First-principles data

1. CsNaI2 (P-3m1), on the lattice of CsInI2: GW (G0W0@PBE) calculated band gap 5.30 eV
2. SiGe3O8 (Immm, No. 71), +3% biaxial strain in the (001) plane, other dimensions held: GGA-PBE calculated band gap 1.43 eV
3. cubic perovskite PbSnO3 (Pm-3m, No. 221), +2% uniaxial strain along [001], other dimensions held: GGA-PBEsol calculated band gap 1.10 eV [measured: unstrained PbSnO3 (Fd-3m): band gap 2.8 eV (powder, UV-vis diffuse reflectance)]
4. SrAl2ZrO6 (P4/mmm, No. 123), at 9 GPa: HSE06@PBE calculated band gap 3.70 eV
5. InNbO4 (P21/c, No. 14): GGA-PBE calculated band gap 2.37 eV
6. monoclinic HfO2 (P21/c, No. 14): r²SCAN calculated band gap 4.17 eV [measured: band gap 5.31 eV (monoclinic, powder, 300 K, diffuse reflectance)]
7. rock-salt ZrC, +2.4% biaxial strain in the (110) plane: PW91 calculated band gap 0.00 eV
8. SnSiO4 (P21/c, No. 14), +2% uniaxial strain along [100], other dimensions held: TPSS calculated band gap 1.91 eV